First-principles data

crystal, space group, case, functional, remark, result, measured
KLaS4, "I-42d, no. 122", -, r²SCAN, -, magnetic moment per atom 0.00 μB per atom, -
Sr2GaNbO6, "I4/m, no. 87", -, HSE06, -, magnetic moment per atom 0.00 μB per atom, -
KNaLa2O4, "I-4m2, no. 119", -, r²SCAN, -, magnetic moment per atom 0.00 μB per atom, -
YTe3, "P21/m, no. 11", -, PBE, -, magnetic moment per atom 0.00 μB per atom, -
CdAuF7, "P-1, no. 2", -, HSE06, -, computed bandgap energy 3.54 eV, -
K2NaOsO6, "Fmm2, no. 42", -, r²SCAN, -, formation enthalpy -1.43 eV atom⁻¹, -
BaGa2SnSe6, "P1, no. 1", -, r²SCAN+rVV10, -, atomic volume 27.7 Å³ per atom, -
UTa2Nb2, "R-3m, no. 166", -, r²SCAN, -, D_calc 13.98 g/cm3; decomposition energy (negative if stable) 98 meV per atom; crystal binding energy relative to isolated atoms 6.76 eV atom⁻¹; DOS(EF) 1.10 per eV per atom, -
Cl4O3, "P-1, no. 2", -, r²SCAN, -, atomic volume 22.5 Å³ per atom, -
InCl, "R3, no. 146", -, DD-RSH-CAM with spin-orbit coupling, -, computed excess of the smallest direct bandgap over the fundamental bandgap at the DD-RSH-CAM level 0.05 eV, -
perovskite KNiF3, "Pm-3m, no. 221", -, r²SCAN+rVV10, -, D_calc 4.09 g/cm3; decomposition energy (negative if stable) -27 meV per atom; crystal binding energy relative to isolated atoms 4.38 eV atom⁻¹, "density = 3.986 g/cm³ (cubic perovskite, 298 K, X-ray density)"
Li4ZrO4, "P-43m, no. 215", -, r²SCANh, -, atomic volume 10.2 Å³ per atom, -
Ba2LuTaO6, P21/c, -, r²SCAN, -, atomic volume 14.9 Å³ per atom, -
Ba2HgAs2, "Ibam, no. 72", -, r²SCAN+rVV10, -, magnetic moment per atom 0.00 μB per atom, -
Nowotny–Juza LiMgAs, -, -, r²SCAN, -, computed direct gap Eg^dir 2.38 eV, -
Mn3O5, "P-1, no. 2", -, r²SCAN, -, D_calc 4.88 g/cm3; decomposition energy (negative if stable) 11 meV per atom; crystal binding energy relative to isolated atoms 5.03 eV atom⁻¹, -
SrGa2Se4, "Cccm, no. 66", -, HSE06, -, computed direct gap Eg^dir 2.90 eV, -
YPd3B, "Pm-3m, no. 221", -, r²SCAN, -, formation enthalpy -0.63 eV atom⁻¹, -
NaLiS, "P-43m, no. 215", -, r²SCAN+rVV10, -, formation enthalpy -1.35 eV atom⁻¹, -
Li3CaMnN3, "R-3, no. 148", -, r²SCAN+rVV10, -, largest atomic magnetic moment 1.61 μ_B; Js 0.00 T; FM stabilisation energy against the most favourable competing order -95 meV per magnetic atom, -
Na3Lu4AgO8, "R-3m, no. 166", -, HSE06, -, D_calc 7.78 g/cm3; decomposition energy (negative if stable) 35 meV per atom, -
CeIrGe, I41md, -, r²SCAN, -, D_calc 10.35 g/cm3; decomposition energy (negative if stable) 46 meV per atom; crystal binding energy relative to isolated atoms 5.88 eV atom⁻¹; DOS(EF) 1.24 per eV per atom, -
ordered PdTe0.5Se1.5, "P1, no. 1", -, HSE06, -, computed bandgap energy 0.84 eV, -
SrLaRh, "P-3m1, no. 164", -, PBE, -, formation enthalpy -0.33 eV atom⁻¹, -
niccolite (NiAs), -, -, PBE, -, magnetic moment per atom 0.00 μB per atom, -
NaCuNb2S4, "P2/m, no. 10", -, r²SCAN, -, atomic volume 17.1 Å³ per atom, -
CsPSO6, "P1, no. 1", -, r²SCAN+rVV10, -, D_calc 3.06 g/cm3; decomposition energy (negative if stable) 60 meV per atom; crystal binding energy relative to isolated atoms 4.64 eV atom⁻¹, -
Ca2NiSbO6, "P-1, no. 2", -, "PBEsol+U, of the electrons alone, at long wavelengths", -, refractive index 3.138; birefringence magnitude 0.991, -
cubic perovskite CsPbI3, -, -, rev-vdW-DF2, -, atomic volume 49.7 Å³ per atom, "CsPbI3 (Pnma): volume = 44.51 Å³/atom (295 K, diffraction)"
PdPt2Ag, R-3m, -, r²SCAN, -, magnetic moment per atom 0.16 μB per atom, -
Na2FeF4, "Pbam, no. 55", -, r²SCAN, the magnetic order is undecided, magnetic moment per atom 0.57 μB per atom, -
Nd13Rh4Sb9Te4, R3, no spin, r²SCAN, -, atomic volume 30.0 Å³ per atom, -